Calculated properties

La4Ni3O10 [I4/mmm] (-1.6% biaxial strain in the (001) plane) was studied in DFT-PBEsol, where its average DOS within approximately ±0.4 eV of the Fermi level equals 0.230 states/eV per atom, its strain energy equals 6.343 meV atom⁻¹ and its average in-plane stress (tensile positive) equals -5.818 GPa. Within DFT-PBEsol, tetragonal Ge3ZrPtS7 [I4mm, tetragonal] (remark: doubtful: the average over energy may be far from the value at the Fermi level itself, and can even change the other way) is found to have an average DOS within approximately ±0.4 eV of the Fermi level of 0.275 states/eV per atom. hexagonal CuMgS2 [P-6m2, hexagonal] was studied in revPBE+D3(BJ), where its average DOS within approximately ±0.4 eV of the Fermi level equals 0.468 states/eV per atom. triclinic HfWGeSiO8 [P-1, triclinic] (using the HfPbGeSiO8 cell parameters) was studied in DFT (LDA), where its average DOS within approximately ±0.4 eV of the Fermi level equals 0.227 states/eV per atom. Within DFT-PBE, tetragonal V2AgO4 [I41/amd, tetragonal] (AFM stacking of FM (110) layers) is found to have an average DOS within approximately ±0.4 eV of the Fermi level of 0.818 states/eV per atom, a maximum local spin moment of 1.309 Bohr magnetons and a total energy referenced to the ferromagnetically initialised calculation of 40.65 meV per V atom. GeFe2O4 [Fd-3m] (+1.5% biaxial strain in the (111) plane) was studied in optB86b-vdW, where its average DOS within approximately ±0.4 eV of the Fermi level equals 0.470 states/eV per atom, its spin polarisation in the vicinity of the Fermi level equals -98.97 % and its maximum local spin moment equals 3.571 Bohr magnetons. Experiment gives GeFe2O4 (Fd-3m) an ordered moment of 3 μB (for Fe, give or take 0.1, in a non-coplanar order with six propagation vectors, by neutron diffraction, on a single crystal). orthorhombic VNbO2Se2 [Cmmm, orthorhombic] was studied in DFT-PBEsol, where its average DOS within approximately ±0.4 eV of the Fermi level equals 0.603 states/eV per atom and its maximum local spin moment equals 1.214 Bohr magnetons. orthorhombic Nb7MoN8 [Pmm2, orthorhombic] ((010)-plane biaxial strain: +0.8%) was studied in rev-vdW-DF2, where its average DOS within approximately ±0.4 eV of the Fermi level equals 0.231 states/eV per atom. Within r²SCAN+SOC, W3Mo5N8 [Pm] is found to have an average DOS within approximately ±0.4 eV of the Fermi level of 0.355 states/eV per atom. Within DFT-PBE, hexagonal In2CO3 [P63/mcm, hexagonal] is found to have an average DOS within approximately ±0.4 eV of the Fermi level of 0.078 states/eV per atom. Within optB86b-vdW, HfZrTiN3 [C2] is found to have an average DOS within approximately ±0.4 eV of the Fermi level of 0.383 states/eV per atom. monoclinic ordered TiSi0.625Ge0.375 [P2/m, monoclinic] ((001)-plane biaxial strain: +4.5%) was studied in DFT-PBEsol, where its average DOS within approximately ±0.4 eV of the Fermi level equals 0.599 states/eV per atom, its strain energy equals 23.44 meV atom⁻¹ and its average in-plane stress (tensile positive) equals 4.826 GPa. NbTi3O8 [C2/m] (-1.2% biaxial strain in the (001) plane) was studied in DFT-PBEsol (remark: doubtful), where its average DOS within approximately ±0.4 eV of the Fermi level equals 0.342 states/eV per atom. Within DFT-PBEsol, cubic Ag6AsPO8 [P23, cubic] (pressurized to 12 GPa) (remark: doubtful) is found to have an average DOS within approximately ±0.4 eV of the Fermi level of 0.077 states/eV per atom. Within LAK, hexagonal WMo2N3 [P63/mmc, hexagonal] (pressurized to 2.5 GPa) is found to have an average DOS within approximately ±0.4 eV of the Fermi level of 0.443 states/eV per atom. Within DFT-PBEsol, MgBi2O5 [Cmcm] (at 3 GPa) is found to have an average DOS within approximately ±0.4 eV of the Fermi level of 0.295 states/eV per atom.